Calculated properties

MACE-MPA-0 (machine-learned potential) gives trigonal HgCd3S2Se2 in P3m1, #156 a mean atomic volume of 28 Å3/atom.
PBE+D3(BJ) gives trigonal TeSe in P3_221, #154 a mean atomic volume of 28 Å3/atom.
SevenNet-0 (machine-learned potential) gives tetragonal HfSnO4 in P-4m2, #115 a mean atomic volume of 12 Å3/atom.
PBE+U gives orthorhombic Y2Co2Al2O9 in Pbam, #55 a mean atomic volume of 12 Å3/atom.
LDA gives Sn2Al in I4/mmm a mean atomic volume of 23 Å3/atom.
PBE predicts that orthorhombic In2PbP2 in Cmcm, #63 (-1.6% uniaxial strain along [100]) has a mean atomic volume of 26 Å3/atom.
PET-MAD-S 1.6+D3(BJ) (machine-learned potential) predicts that tetragonal AgScNb2O7 in I-4m2, #119 (at 2.5 GPa) has a mean atomic volume of 14 Å3/atom.
r2SCAN gives cubic Ti in Fm-3m, #225 a mean atomic volume of 17 Å3/atom. Measurements on Ti (P63/mmc) find a volume of 17.66 Å³/atom (diffraction).